compound	space group	case	functional	remark	calculated Eg^dir [eV]	experiment
CdZn4S5	R3m	+3.6% shear strain between [0001] and [11-20]	RS-DDH	-	2.920	CdZn4S5 (alloy, F-43m): band gap 3.25 eV (film, 190 nm, optical absorption)
PtS	P42/mmc	+0.75% shear strain between [001] and [100]	HSE	-	1.767	unstrained PtS (tetragonal, B17, P42/mmc): optical gap 0.8 eV (polycrystal)
monoclinic HfSnSi2O8	P2/m	on the lattice of SnGeSi2O8	HSE	-	3.982	-
trigonal ordered W0.75Mo0.25Se0.5Te1.5	P3m1	-	GGA-PBEsol	-	0.368	-
LaAu2InO4	P-3m1	-	rev-vdW-DF2	-	0.657	-
monoclinic CdK2Br2Cl2	C2/m	-1.5% biaxial strain in the (001) plane	DD-r²SCANH	-	6.604	-
trigonal ordered MoS0.5Se0.5Te	P3m1	-	r²SCAN+D3(BJ)	-	0.239	-
cubic AuCa2Sb	Fm-3m	on the lattice of Ca2AuBi	GGA-PBEsol	-	0.161	-
In6WO12	R-3	-2.4% uniaxial strain along [0001]	HSE	-	3.813	-
beta-Mo2HfO8	C2/c	+2% biaxial strain in the (001) plane	optB86b-vdW	-	3.071	-
cubic Pt3PdHf4Ge4	P-43m	-	HSE	-	1.193	-
Sc2O2Se	P-3m1	-	GGA-PBEsol	-	1.990	-
MgS2	Pnnm	-	r²SCAN+D3(BJ)-ATM	-	2.313	-
CaSrMgMoO6	F-43m	-	HSE	-	3.561	-
orthorhombic Ca3SiO	Imma	-	HSE	-	0.582	band gap 0.87 eV (powder, diffuse reflectance)
rhombohedral ordered ZnS0.25Te0.75	R3m	-	TASK	-	1.742	-
AgFeS2	I-4	-	r²SCAN+rVV10	-	1.100	-
orthorhombic Sc2S2Se	Immm	+2% uniaxial strain along [001], other dimensions held	mBJ	-	2.152	-
hexagonal AlRbSi	P63/mmc	-	M05-2X	-	2.713	-
monoclinic CaC2N2Se2	C2/c	+2.4% uniaxial strain along [010]	GGA-PBEsol	-	2.906	-
orthorhombic AlSc6YN8	Cmmm	-	GGA-PBEsol	doubtful: the gap is so narrow that the bands may be crossed or inverted	0.023	-
chalcopyrite ZnSiN2	-	-1% biaxial strain in the (110) plane	LDA+U	-	3.472	-
monoclinic Al5GaP5As	Cm	+2% biaxial strain in the (001) plane, other dimensions held	HISS	-	2.913	-
Sr4OSe3	R-3m	-	HSE	-	3.512	-
trigonal B3PSb2	P3m1	-	LAK	-	1.364	-
RbGeSbBr6	P312	-	MS-B86bl	-	2.860	-
2H-BaNiO3	P63/mmc	+0.75% biaxial strain in the (10-10) plane	r²SCAN	-	1.728	-
Y2OSeF2	R-3m	-	GW (G₀W₀@r²SCAN)	-	4.388	-
tetragonal ZnCu2Br4	P-42m	at 3 GPa	HSE	-	2.853	-
MgCdZn2S4	R3m	-	B1WC	-	2.673	-
Zr3S2Se4	P-3m1	-	HSE12s	-	1.498	-
tetragonal BaSe3	P-421m	-	PBE0	-	2.600	smallest direct gap 1.7 eV (powder, optical absorption edge)